First-principles data

HSEsol run on Mg2ZnTe3 in Cc, (010) surface, 6.7 Å film finished: calculated band gap = 2.78 eV
r2SCAN+rVV10 run on monoclinic NbCrS5 in P21/m, #11 finished: calculated band gap = 0.00 eV
HSE06 run on tetragonal SrTe3 in P-421m, #113, (100) face, 11.6 Å film finished: calculated band gap = 1.51 eV
PBEsol+SOC run on scheelite cerium niobate, (001) face, 5.6 Å film finished: calculated band gap = 0.00 eV [expt.: CeNbO4 (C2/c): optical gap = 3.25 eV (from a fit with excitons, not a Tauc plot, at room temperature, by diffuse reflectance, on a powder)]
HSE06 run on CaMg2Ir in Cmcm, (010) surface, 10.2 Å film finished: calculated band gap = 0.00 eV
vdW-DF3-opt1 run on monoclinic WSb2S in C2/m, #12 finished: calculated band gap = 0.00 eV
LDA run on MgCdZn3Te5, (010)-oriented film, about 9 Å thick (on the ordered crystal's own axes), with Se for the outermost Te finished: calculated band gap = 1.71 eV
HSE06 run on hexagonal CaZnSi in P63/mmc, #194, (11-20) face, 4.2 Å film finished: calculated band gap = 0.58 eV
HSE06+D3 run on triclinic MgBi2F12 in P-1, #2, 2D sheet, 2 layers finished: calculated band gap = 4.84 eV
r2SCAN run on monoclinic pentamagnesium digallide in C2/c, #15, (001) face, 11.3 Å film finished: calculated band gap = 0.00 eV
HSE06 run on monoclinic Cd3O2Cl2 in P21/c, #14, (001) face, 8.9 Å film finished: calculated band gap = 3.10 eV
PBEsol0 run on tetragonal Zn4SeSTe2 in I-4, #82 finished: calculated band gap = 2.97 eV